Calculated properties

Q: What does DFT (PBEsol) give for B2 CoHf (space group #221) (remark: not the ground state; doubtful)?
A: The density of states within about 0.2 eV of the Fermi level is 0.963 states/eV per atom, the spin polarisation near the Fermi level is -8.01 %, the largest spin moment on one atom is 0.777 μB, the Drude plasma energy (mean over directions) is 5.526 eV and the resistivity times mean free path, ρλ (mean over directions) is 7.171 10⁻¹⁶ Ω m².

Q: What does hybrid DFT (HSE06) give for a sheet of Sn2Se3Te (remark: doubtful: the step to a band edge, which was taken from another method's bands, may not hold here)?
A: The calculated smallest direct gap is 0.569 eV.

Q: What does DFT (PBEsol) give for tetragonal As2AuIn3Se2 (space group #115)?
A: The energy of formation is -0.22 eV/atom.

Q: What does DFT (r2SCAN) give for trigonal Mo2W (space group #164) (+1.2% (0001) biaxial strain)?
A: The lattice constant a is 4.525 Å, the lattice constant c is 2.710 Å, the density is 12.98 g/cm³, the mean distance to the nearest neighbour is 2.710 Å, the shortest distance from Mo to its first shell of neighbours is 2.710 Å and the longest distance from Mo to its first shell of neighbours is 2.766 Å.

Task: estimate the DFT (PBEsol) result for Sr2AlTaO6 (space group P4/mmm).
Answer: energy of formation -3.15 eV/atom

Q: What does DFT (PBE) give for monoclinic HfN6Zr5 (space group #12) (under uniaxial strain of +1% in the [001] direction)?
A: The longest distance from N to its first shell of neighbours is 2.324 Å and the mean transverse strain is -0.247 %.

Task: estimate the PET-MAD-S 1.6 (machine-learned potential) result for cubic Sb4Si3 (space group #220) (remark: without LO-TO splitting).
Answer: top optical phonon 349 cm-1

Task: estimate the DFT (r2SCAN) result for tetragonal S2SnZn (space group #115).
Answer: density 4.024 g/cm³, mean distance to the nearest neighbour 2.470 Å, lattice constant a 3.988 Å, lattice constant c 6.441 Å and mean distance from the Sn site to its 4 nearest neighbours 2.792 Å

Q: What does DFT (PBEsol) give for rhombohedral RbS2Y (space group #166)?
A: The calculated band gap is 2.15 eV.
In experiments on RbS2Y (R-3m), the band gap is 4.04 eV (doped, band edge in photoluminescence excitation).

Task: estimate the DFT (LDA) result for orthorhombic PdSSe (space group #29) (+1.6% (001) biaxial strain).
Answer: calculated band gap 0.00 eV
As measured, unstrained PdSSe (alloy, Pbca) has a band gap of 0.65 eV.

Q: What does hybrid DFT (HSE06) give for tetragonal ordered Cd0.8Mg0.2Se (space group #119)?
A: The calculated band gap is 1.85 eV.

Q: What does DFT (PBE) give for monoclinic PtSi4Ti3 (space group #6) (under uniaxial strain of +1% in the [010] direction)?
A: The density of states within about 0.2 eV of the Fermi level is 0.648 states/eV per atom, the energy relative to the unstrained cell is 0.701 meV/atom and the uniaxial stress, positive in tension is 1.487 GPa.

Q: What does r2SCAN+D3(BJ) give for PbZnSSe (space group P3m1)?
A: The mean electron mass is 0.14 m_e.

Q: What does DFT (PBE) give for Mn3Pt (space group Pm-3m) (remark: not the ground state; doubtful)?
A: The net moment is 0.57 μB/atom.

Q: What does DFT (LDA) give for monoclinic S4SnZr (space group #10) (at 4 GPa)?
A: The density of states within about 0.2 eV of the Fermi level is 0.113 states/eV per atom.

Task: estimate the HSE06@PBE result for a two-dimensional structure of S3Sb2 (strained +0.75% along both in-plane axes).
Answer: calculated band gap 1.73 eV

Q: What does DFT (PBEsol) give for Y2C3 (space group I-43d) (-0.5% uniaxial strain along [111])?
A: The lattice constant a is 8.145 Å, the density is 5.257 g/cm³, the mean distance to the nearest neighbour is 1.796 Å, the shortest distance from C to its first shell of neighbours is 1.339 Å, the longest distance from C to its first shell of neighbours is 1.339 Å and the mean transverse strain is 0.225 %.
Experiment gives Y2C3 (Pu2C3 type, I-43d) a density of 5.09 g/cm³ (X-ray density; prepared at 70 kbar, 1300 C, X-ray diffraction). Experiment gives unstrained Y2C3 (body-centred cubic, I-43d) a = 8.227 Å.

Task: estimate the DFT (LDA) result for SnSi3 (space group R3m) (remark: doubtful: the gap is so narrow that the bands may be crossed or inverted).
Answer: calculated smallest direct gap 0.387 eV

Task: estimate the SevenNet-l3i5 (machine-learned potential) result for W2GeSi3 (space group Pm).
Answer: volume 14.1 Å³/atom

Task: estimate the PET-MAD-S 1.6 (machine-learned potential) result for tetragonal Al2InN6Sc3 (space group #99) ((001) plane strained biaxially by +1.6%, remaining dimensions unchanged).
Answer: lowest optical phonon at the zone centre (negative if imaginary) -192.8 cm⁻¹

Task: estimate the DFT (PBEsol) result for a two-dimensional structure of BrNZr (strained -2% along both in-plane axes).
Answer: electron affinity 4.49 eV

Q: What does SevenNet-0 (machine-learned potential) give for R8 Si (space group #148) ((0001) plane strained biaxially by +1%, remaining dimensions unchanged)?
A: The lowest optical phonon at the zone centre (negative if imaginary) is 111.2 cm⁻¹.

Task: estimate the PBE+U result for orthorhombic CuLa4O8V (space group #65).
Answer: volume 14.1 Å³/atom

Task: estimate the DFT (LDA) result for tetragonal AlBN2 (space group #115) (-2.4% (001) biaxial strain).
Answer: volume 7.6 Å³/atom